Calculated properties

WC gives tetragonal ordered Mg₀.₆₂₅Cd₀.₃₇₅S (space group P4̄, no. 81) (uniaxially strained by -0.5% along [100]) a cell volume per atom of 24 Å³/atom.
DFT-PBE gives cubic ordered Mg₀.₇₅Zn₀.₂₅O (space group Pm3̄m, no. 221) (uniaxially strained by +1% along [110]) a static dielectric constant of 14.
DFT-PBE gives ScGe2GaTe5 (space group P3m1) an electronic density of states near the Fermi level (within about 0.2 eV) of 0.374 states/eV per atom.
DFT-PBE predicts that tetragonal Cu₃VO₄ (space group I4̄2m, no. 121) (6 GPa) has a unit-cell edge length a of 4.527 Å, a c of 8.898 Å, a crystal density of 5.566 g cm⁻³, a mean nearest-neighbour (NN) spacing of 1.862 Å, a minimum first-shell coordination distance d_min of O of 1.769 Å and a maximum first-shell O–neighbour separation r_max of 1.769 Å.
In the lab, Si (Cmcm) shows a smallest direct gap of 1.51 eV (single crystal, optical absorption). HSE06@PBE gives open-framework Si (Si24) a theoretical smallest valence-to-conduction band gap at the same k-point of 1.135 eV.
SevenNet-0 (machine-learned potential) predicts that monoclinic ordered Hg₀.₁₂₅Mg₀.₈₇₅Te (space group Pm, no. 6) has an enthalpy of formation of -0.8 eV/atom.
Experimentally, unstrained ZrN (Fm-3m) has a band gap of 0 eV (a metal, no gap). DFT (r2SCAN) predicts that ZrN (space group P63/mmc) (-3% uniaxial strain along [1-100]) has a theoretical band gap of 0.0 eV.
PET-OMat-S (machine-learned potential) predicts that monoclinic ordered TiGe₀.₅Si₁.₅ (space group C2, no. 5) has an enthalpy of formation of -0.5 eV/atom.
DFT-PBEsol gives monoclinic KLiMn₃O₆ (space group C2, no. 5) a maximum site-projected spin moment of 3.543 μ_B.
LAK gives Ti3NbCo12 (space group Cmmm) (at 10 GPa) a theoretical band gap of 0.0 eV.
EAM (force field) gives rhombohedral Pt₄Au₃ (space group R3m, no. 160) (uniaxially strained by +1% along [0001]) an E(ε) − E(0) of 0.759 meV atom⁻¹ and an applied uniaxial stress (σ > 0 for tension) of 1.438 GPa.
DFT (LDA) gives rhombohedral Mg₂TiGeO₆ (space group R3, no. 146) (uniaxially strained by -0.5% along [0001]) a mean transverse normal strain of 0.102 %.